First-principles data

Calculations on a (101) thin film of EuAgSeF (thickness ≈ 11 Å) with hybrid DFT (HSE06) yield a highest spin magnetic moment among all atomic sites of 6.870 Bohr magnetons.

Calculations on a (1 0 0)-oriented Y2MnAsO8 surface in I-4m2 (film 7.1 angstroms in thickness) with HISS yield a highest spin magnetic moment among all atomic sites of 1.654 Bohr magnetons.

Calculations on KMnF3 in P2_1/m with LDA+U (remark: not the ground state) yield a highest spin magnetic moment among all atomic sites of 4.648 Bohr magnetons. When KMnF3 (Pnma) is measured, the ordered moment is 4.8 μB (for Mn, give or take 0.2, at 10 K, by neutron diffraction, on a powder).

Calculations on the (001) surface of CrSbS3 in Pnma (18.8 Å film) with DFT-PBEsol yield a highest spin magnetic moment among all atomic sites of 2.770 Bohr magnetons.

With PBEsol+SOC, we obtain for a (1 0 0)-oriented KSmPdO3 surface in C2/m (film 6.3 angstroms in thickness) a highest spin magnetic moment among all atomic sites of 5.057 Bohr magnetons and a maximum on-site orbital magnetic moment (absolute value) of 1.753 Bohr magnetons.

Calculations on Ir(W) in monoclinic MgWO4 (1 out of 8) with hybrid DFT (HSE06) (remark: doubtful: two programs disagree under PBEsol) yield a highest spin magnetic moment among all atomic sites of 1.239 Bohr magnetons.

Calculations on Cd4MnS5 in I-4 with DFT-PBEsol yield a highest spin magnetic moment among all atomic sites of 4.122 Bohr magnetons.

With hybrid DFT (HSE06), we obtain for Na3CoO2 in P4_2/mnm a highest spin magnetic moment among all atomic sites of 1.869 Bohr magnetons.

With r2SCAN+rVV10, we obtain for VSe in Cmcm a highest spin magnetic moment among all atomic sites of 2.510 Bohr magnetons.

With rVV10+SOC, we obtain for a nanosheet of NdBr3 in Cmcm (1L nanosheet) a highest spin magnetic moment among all atomic sites of 2.904 Bohr magnetons and a maximum on-site orbital magnetic moment (absolute value) of 1.200 Bohr magnetons.

Calculations on corundum-type V2O3 with HISS yield a highest spin magnetic moment among all atomic sites of 1.676 Bohr magnetons. Measurements on it find an ordered moment of 1.2 μB (for V).

Calculations on Cs2InCrCl6 in Fm-3m with PBEsol+U (remark: not the ground state) yield a highest spin magnetic moment among all atomic sites of 2.866 Bohr magnetons.

Calculations on Ca2MnTaO6 in P2_1/m with DFT (r2SCAN) yield a highest spin magnetic moment among all atomic sites of 3.721 Bohr magnetons.

With GAM, we obtain for Li3IrO4 in P-1 a highest spin magnetic moment among all atomic sites of 1.058 Bohr magnetons.

Calculations on Bi4CN35 in P1 with r2SCAN+D3(BJ) yield a highest spin magnetic moment among all atomic sites of 0.244 Bohr magnetons.

With hybrid DFT (HSE06), we obtain for the (001) surface of NaRuBi2O6 in P21/c (4.0 Å film) (remark: not the ground state) a highest spin magnetic moment among all atomic sites of 1.709 Bohr magnetons.